First-principles data

trigonal ordered W0.5Mo0.5AsBr [P3m1], +2% equibiaxial strain in (0001), other strain components zero by DSH -> computed smallest direct gap 1.298 eV
orthorhombic MgZn5O6 [C222], ε_biax = -0.8% in the (010) plane by revTPSS -> computed smallest direct gap 1.004 eV
orthorhombic BaLaNSe [Pca21] by CAM-B3LYP -> computed smallest direct gap 5.032 eV
Cu2In2S3Te [C2], at 1 GPa by HSE06 -> computed smallest direct gap 1.222 eV
GeSc2HfO6 [P-6m2], on the lattice of CdSc2HfO6 by HSE06 (remark: doubtful) -> computed smallest direct gap 0.571 eV
trigonal TiSnPtS6 [P3m1], ε_biax = +1.6% in the (0001) plane by HSE06 -> computed smallest direct gap 1.037 eV
CH4N2S [Pmc21] by r2SCAN+D3(BJ)-ATM -> computed smallest direct gap 3.712 eV
tetragonal CsRb2ReO4 [I-42m] by HSE06 -> computed smallest direct gap 3.240 eV
triclinic C4H5N3O5 [P-1], -3.6% equibiaxial strain in (001), other strain components zero by r2SCAN+D4 -> computed smallest direct gap 2.829 eV
trigonal Ga2AlN3 [P3m1], ε_biax = +2% in the (0001) plane by PBEsol -> computed smallest direct gap 2.241 eV [measured: Ga2AlN3 (alloy, P63mc): band gap = 4.09 eV (film, photoluminescence peak)]
rhombohedral CdSiCl6 [R-3] by evGW0@r2SCAN -> computed smallest direct gap 5.052 eV
triclinic C6H8F4Hg2N2 [P-1] by HSE06+D3(BJ) -> computed smallest direct gap 4.000 eV, shear modulus (Hill average) 7.89 GPa, Young's modulus (Hill average) 21.55 GPa, Poisson's ratio (Hill average) 0.366